compound	space group	experiment	theory	calculated minimum direct band gap [eV]
K2Cu2TiS4	C222, No. 21	K2Cu2TiS4 (P42/mcm): band gap 2.04 eV (optical absorption)	HSE	2.86